formula & space group & functional & result & experiment \\
\hline
trigonal O6 Pb1 Sr1 Te1 & P$\bar{3}$1c & r2SCAN & calculated minimum direct band gap 2.39 eV; calculated band-gap energy (incl. SOC) 2.33 eV & - \\
monoclinic C$_{14}$H$_{10}$F$_2$N$_2$O$_2$ & P2$_1$/c & HSE06 & calculated minimum direct band gap 3.78 eV; calculated band-gap energy (incl. SOC) 3.78 eV & - \\
trigonal Cl6 Na1 Np1 Sr1 & P$\bar{3}$1c & r2SCAN+U & calculated minimum direct band gap 2.93 eV; calculated band-gap energy (incl. SOC) 2.75 eV & - \\
monoclinic C$_{18}$H$_{13}$FO$_2$ & P2$_1$ & r2SCAN+rVV10 & calculated minimum direct band gap 2.07 eV & - \\
LiBiCu2F8 & I422 & HSE06 & calculated minimum direct band gap 4.94 eV; calculated band-gap energy (incl. SOC) 4.77 eV & - \\
Si & C2/m & GW (G0W0@r2SCAN) & calculated minimum direct band gap 1.26 eV; QP renormalization factor Z$_{VBM}$ 0.77; quasiparticle weight at the conduction band minimum 0.78 & Si (diamond, Fd-3m): smallest direct gap = 3.45 eV (single crystal, onset of direct transitions) \\
monoclinic La1 N3 Ta1 & C2/m & HSE06 & calculated minimum direct band gap 2.03 eV; calculated band-gap energy (incl. SOC) 1.82 eV; calculated minimum direct band gap with spin-orbit coupling 2.03 eV & - \\
TlPuCl4 & C2/c & HSE06 & calculated minimum direct band gap 3.46 eV & - \\
monoclinic Ag2 F7 Ti1 & C2/c & HSE06 & calculated minimum direct band gap 1.00 eV & - \\
rhombohedral Ag1 F1 O2 Sr2 & R$\bar{3}$m & HSE06 & calculated minimum direct band gap 4.48 eV; calculated band-gap energy (incl. SOC) 3.81 eV & - \\
tetragonal yttrium niobate & I4$_1$/amd & HSE06 & calculated minimum direct band gap 5.69 eV; calculated band-gap energy (incl. SOC) 5.66 eV & YNbO4 (C2/c): band gap = 4.1 eV (powder, absorption edge and luminescence excitation); YNbO4 (monoclinic fergusonite, C2/c): band gap = 4.55 eV (powder, UV-vis diffuse reflectance) \\
orthorhombic Br2 Cd1 Cl2 Tl2 & Ama2 & HSE06 & calculated minimum direct band gap 3.75 eV; calculated band-gap energy (incl. SOC) 3.32 eV; calculated minimum direct band gap with spin-orbit coupling 3.37 eV & - \\
monoclinic C$_{14}$H$_8$Cu$_2$N$_{14}$ & P2$_1$/c & HSE06 & calculated minimum direct band gap 3.51 eV & - \\
monoclinic C$_{14}$H$_{14}$S$_2$ & P2$_1$/c & HSE06 & calculated minimum direct band gap 4.23 eV; calculated band-gap energy (incl. SOC) 4.23 eV & - \\
trigonal Cd1 Cl6 Na1 Pu1 & P$\bar{3}$1c & HSE06 & calculated minimum direct band gap 3.71 eV & - \\
orthorhombic Hf2 Mn1 N4 Sr1 & Cmcm & HSE06 & calculated minimum direct band gap 0.84 eV & - \\
C₉H₁₃EuN₄O₉ & P1̄ & HSE06 & calculated minimum direct band gap 1.69 eV & - \\
orthorhombic Lu(HSeO$_3$)(SeO$_3$)·2H$_2$O & P2$_1$2$_1$2$_1$ & HSE06 & calculated minimum direct band gap 6.26 eV; calculated band-gap energy (incl. SOC) 6.10 eV & - \\
rhombohedral Np3 O12 Pt1 Tl2 & R$\bar{3}$m & r2SCAN & calculated minimum direct band gap 1.38 eV; calculated band-gap energy (incl. SOC) 1.18 eV & - \\
In4Se3 & Pnnm & HSE06 & calculated minimum direct band gap 0.62 eV; calculated band-gap energy (incl. SOC) 0.60 eV & band gap = 0.65 eV (approximate), band gap = 0.64 eV (orthorhombic, direct) \\
monoclinic Br6 Ga1 K3 Na2 & C2/m & HSE06 & calculated minimum direct band gap 4.27 eV; calculated band-gap energy (incl. SOC) 4.23 eV & - \\
rhombohedral Ni1 O12 P3 Sr1 Ti1 & R3 & HSE06 & calculated minimum direct band gap 1.10 eV & - \\
cubic lead magnesium tungstate & - & r2SCAN & calculated minimum direct band gap 3.06 eV; calculated band-gap energy (incl. SOC) 2.72 eV & - \\
orthorhombic F5 Ga1 Mg1 & C222$_1$ & HSE06 & calculated minimum direct band gap 8.44 eV; calculated band-gap energy (incl. SOC) 8.33 eV & - \\